When XA-type CoFe2Si is calculated with r²SCAN, the magnetic moment per atom is 1.31 Bohr magnetons per atom. Experimentally, it has a saturation moment per atom of 1.3 μB (polycrystal, 1.8 K, SQUID magnetometry).
We ran r²SCAN+rVV10 on Ni3Rb2Se4 in #70 and found that its calculated E_gap is 0.71 eV.
We ran GGA-PBE on L21 AlFeTi2 and found that its calculated E_gap is 0.00 eV.
We ran r²SCAN+rVV10 on Fe2PbSe4 in #97 and found that its volume is 24.9 A^3/atom.
We ran r²SCAN on Ni3Sr4O9 in #174 and found that its volume is 13.0 A^3/atom.
We ran r²SCAN on ScNaSe2 in #166 and found that its magnetic moment per atom is 0.00 Bohr magnetons per atom.
When L12 PtCo3 is calculated with r²SCAN, the magnetic moment per atom is 1.60 Bohr magnetons per atom.
When cubic perovskite caesium calcium chloride in #221 is calculated with an optimally tuned hybrid (PBE-based, with a spin-orbit correction), the calculated difference between the minimum direct gap and the fundamental gap with the optimally tuned hybrid functional is 0.18 eV.
When RbMn2AlO6 in Cm is calculated with r²SCAN+rVV10 (remark: the magnetic order is undecided), the largest local moment is 2.55 Bohr magnetons, the saturation magnetization is 0.50 T and the energy advantage of parallel spin alignment over the best alternative arrangement is 0.0 meV per magnetic atom.
We ran the learned potential PET-MAD, at its own relaxed structure and not DFT's on Hf9Os7Hg2Bi2 in P4mm and found that its volume of the structure optimised with an ML potential alone is 19.59 A^3/atom, its ML-potential formation energy at its own relaxed geometry is -0.532 eV atom⁻¹ and its energy relative to competing phases after MLIP-only relaxation is 56 meV/atom.
When sodium trifluoroberyllate (NaBeF3) in #221 is calculated with PBE0, the magnetic moment per atom is 0.00 Bohr magnetons per atom.
We ran r²SCAN on WTa2N2 in #139 and found that its magnetic moment per atom is 0.00 Bohr magnetons per atom.
We ran r²SCAN+U on ZnCoVO4 in Imma and found that its largest local moment is 2.58 Bohr magnetons, its saturation magnetization is 0.00 T and its energy advantage of parallel spin alignment over the best alternative arrangement is -2 meV per magnetic atom.
We ran r²SCAN+D4 on Bi2Ge2Te2Se3 in P-3m1 and found that its E_f is -0.27 eV atom⁻¹.
When PbKP in #186 is calculated with r²SCAN+rVV10, the magnetic moment per atom is 0.00 Bohr magnetons per atom.
We ran r²SCAN+U+rVV10 on BaMnO4B in #62 and found that its volume is 12.6 A^3/atom.